Crystal & Symmetry & Functional & Remark & Result & lab value \\
\hline
PbAuF₈ & P1̄ & HSE & - & maximum local magnetic moment 0.46 μB; magnetization 0.00 T; energy of the lowest non-ferromagnetic order relative to the ferromagnetic state -5 meV per magnetic atom & - \\
BaPaTiTaO₆ & P4/mmm & r²SCAN & - & maximum local magnetic moment 0.20 μB; magnetization 0.00 T; energy of the lowest non-ferromagnetic order relative to the ferromagnetic state -5 meV per magnetic atom & - \\
Ba₃MnO₄ & Immm & r2SCAN+U & - & maximum local magnetic moment 3.73 μB; magnetization 0.00 T; energy of the lowest non-ferromagnetic order relative to the ferromagnetic state -194 meV per magnetic atom & - \\
LaThSb & P4/nmm & r2SCAN+rVV10 & the magnetic order is undecided & maximum local magnetic moment 0.10 μB; magnetization 0.03 T; magnitude of the spin polarisation P at the Fermi energy 41 %; energy of the lowest non-ferromagnetic order relative to the ferromagnetic state 1.2 meV per magnetic atom & - \\
alpha-CrO(OH) & R3m & r2SCAN+U & - & maximum local magnetic moment 2.42 μB; magnetization 0.00 T; energy of the lowest non-ferromagnetic order relative to the ferromagnetic state -1.4 meV per magnetic atom & - \\
TiF₂ & Fm3̄m & GGA-PBE & - & maximum local magnetic moment 1.44 μB; magnetization 0.00 T; energy of the lowest non-ferromagnetic order relative to the ferromagnetic state -12 meV per magnetic atom & - \\
NiAlF₅ & Immm & r2SCAN+U & - & maximum local magnetic moment 1.75 μB; magnetization 0.00 T; energy of the lowest non-ferromagnetic order relative to the ferromagnetic state -4 meV per magnetic atom & - \\
FeCl₃ & R3̄c & r2SCAN+rVV10 & - & maximum local magnetic moment 3.87 μB; magnetization 0.00 T; energy of the lowest non-ferromagnetic order relative to the ferromagnetic state -181 meV per magnetic atom & FeCl3 (R-3): ordered moment 4.3 μB (for Fe, 4.2 K, neutron diffraction) \\
Ba2AgRuO5 & P4/mmm & r²SCAN & - & maximum local magnetic moment 1.44 μB; magnetization 0.00 T; energy of the lowest non-ferromagnetic order relative to the ferromagnetic state -119 meV per magnetic atom & - \\
Cs₅GdS₄ & P4₂mc & GGA-PBE & - & maximum local magnetic moment 6.89 μB; magnetization 0.18 T; energy of the lowest non-ferromagnetic order relative to the ferromagnetic state 0.0 meV per magnetic atom & - \\
B2 MnNi & - & r²SCAN & - & maximum local magnetic moment 3.78 μB; magnetization 2.25 T; magnitude of the spin polarisation P at the Fermi energy 40 %; energy of the lowest non-ferromagnetic order relative to the ferromagnetic state 125.6 meV per magnetic atom & - \\
Cs₂Ni₂CrS₄ & Cmcm & GGA-PBE & - & maximum local magnetic moment 2.96 μB; magnetization 0.00 T; energy of the lowest non-ferromagnetic order relative to the ferromagnetic state -187.6 meV per magnetic atom & - \\
VO & Pmmn & r2SCAN+U+rVV10 & - & maximum local magnetic moment 2.15 μB; magnetization 0.00 T; energy of the lowest non-ferromagnetic order relative to the ferromagnetic state -347 meV per magnetic atom & - \\
La₂CuFeO₆ & R3̄ & HSE & - & maximum local magnetic moment 3.87 μB; magnetization 0.30 T; energy of the lowest non-ferromagnetic order relative to the ferromagnetic state 152 meV per magnetic atom & - \\
BiMnO₃ & R3m & r2SCAN+U+rVV10 & - & maximum local magnetic moment 3.49 μB; magnetization 0.74 T; magnitude of the spin polarisation P at the Fermi energy 100 % & BiMnO3 (monoclinic distorted perovskite, C2/c): saturation moment per atom 0.784 μB (magnetization); BiMnO3 (monoclinic perovskite, C2): ordered moment 3.2 μB (for Mn, 20 K, neutron powder diffraction) \\
K₂Tc₂F₁₁ & I4/mmm & r²SCAN & the magnetic order is undecided & maximum local magnetic moment 1.30 μB; magnetization 0.00 T; magnitude of the spin polarisation P at the Fermi energy 0.0 %; energy of the lowest non-ferromagnetic order relative to the ferromagnetic state -1 meV per magnetic atom & - \\
HfFeB₃ & Cmcm & r²SCAN & - & maximum local magnetic moment 2.13 μB; magnetization 0.00 T; magnitude of the spin polarisation P at the Fermi energy 0.0 %; energy of the lowest non-ferromagnetic order relative to the ferromagnetic state -70 meV per magnetic atom & - \\
UTaN3 & Cmcm & r²SCAN & - & maximum local magnetic moment 1.26 μB; magnetization 0.00 T; energy of the lowest non-ferromagnetic order relative to the ferromagnetic state -45 meV per magnetic atom & - \\
Mn₃Pd₂F₁₀ & Pnnm & r2SCAN+U & - & maximum local magnetic moment 4.20 μB; magnetization 0.00 T; energy of the lowest non-ferromagnetic order relative to the ferromagnetic state -77 meV per magnetic atom & - \\
V₂Tc₃Mn & P3̄m1 & r²SCAN & - & maximum local magnetic moment 3.20 μB; magnetization 0.36 T; magnitude of the spin polarisation P at the Fermi energy 56 %; energy of the lowest non-ferromagnetic order relative to the ferromagnetic state 7 meV per magnetic atom & - \\
Cr₅CoB₄ & P4/m & GGA-PBE & - & maximum local magnetic moment 0.79 μB; magnetization 0.17 T; magnitude of the spin polarisation P at the Fermi energy 3 %; energy of the lowest non-ferromagnetic order relative to the ferromagnetic state 0.0 meV per magnetic atom & - \\
Na₂MnIrO₆ & P2₁/c & r²SCAN & - & maximum local magnetic moment 2.41 μB; magnetization 0.00 T; magnitude of the spin polarisation P at the Fermi energy 0.0 % & - \\
Mn₂P₃ & Pcca & r²SCAN & the magnetic order is undecided & maximum local magnetic moment 2.27 μB; magnetization 0.00 T; magnitude of the spin polarisation P at the Fermi energy 0.0 % & - \\
NbMnH₇ & C2/c & r²SCAN & - & maximum local magnetic moment 3.63 μB; magnetization 0.00 T; energy of the lowest non-ferromagnetic order relative to the ferromagnetic state -55 meV per magnetic atom & - \\